tetragonal Mn2Sb (P4/nmm), -1.5% uniaxial strain along [001]
functional: PBE
mean transverse strain: 0.510 %

BiFeO3 (P4mm), +3% biaxial strain in the (001) plane
functional: vdW-DF-C09
largest spin moment on one atom: 3.741 μB
experiment: unstrained BiFeO3 (perovskite, R3c): ordered moment 3.7 μB (for Fe, neutron diffraction)

MnZn3SeTe3 (Amm2, no. 38), pressurized to 4 GPa
functional: HSE06
net moment: 0.62 μB per atom

TiVO4 (I-4m2)
functional: AM05
remark: doubtful: it includes the strain energy of another functional's geometry
energy relative to the P21/c structure: 0.28 meV/atom

Mg2Pd3O8 (P63mc, no. 186)
functional: PET-OMAD-S (machine-learned potential)
bulk modulus: 131 GPa

Ba2ZnTeO6 (Fm-3m), +1% biaxial strain in the (001) plane
functional: PBEsol
remark: without LO-TO splitting
top optical phonon: 673 cm⁻¹

ordered Hf0.25Zr0.5Ti0.25O2 (Cm, no. 8), ε_[100] = -1.2%, uniaxial
functional: r2SCAN
energy relative to the unstrained cell: 0.710 meV/atom
uniaxial stress, positive in tension: -1.340 GPa

ordered Sc0.8Al0.2N (I4/mmm, no. 139)
functional: CHGNet 0.3.0 (machine-learned potential)
remark: without LO-TO splitting
top optical phonon: 656 cm⁻¹

SrSc2ZrO6 (P4/mmm)
functional: PBE0
theoretical smallest direct gap: 3.464 eV

MnCoIr (Imma)
functional: SevenNet-l3i5 (machine-learned potential)
remark: not the ground state
energy of formation: 0.22 eV per atom

cubic TiO2 (Fm-3m, no. 225)
functional: PBEsol
energy of formation: -2.91 eV per atom
experiment: TiO2 (phase not stated): formation enthalpy -218 kcal/mol, or -3.151 eV/atom (298 K)

ordered Hg0.5Zn0.5Se (P63mc, no. 186)
functional: vdW-DF2
volume: 30.3 Å³ per atom

LiScAuSn (F-43m)
functional: r2SCAN
volume: 18.5 Å³ per atom

simple cubic Sb
functional: PBE+D3(BJ)
volume: 28.8 Å³ per atom
experiment: volume 31.55 Å³/atom (diffraction)

B4PAs2Sb (R3m, no. 160)
functional: PBEsol
hole mass (harmonic mean over directions): 0.270 m_e

ordered SrZr0.5Ti0.5O3 (P4/mmm, no. 123)
functional: MACE-MPA-0 (machine-learned potential)
energy of formation: -3.31 eV per atom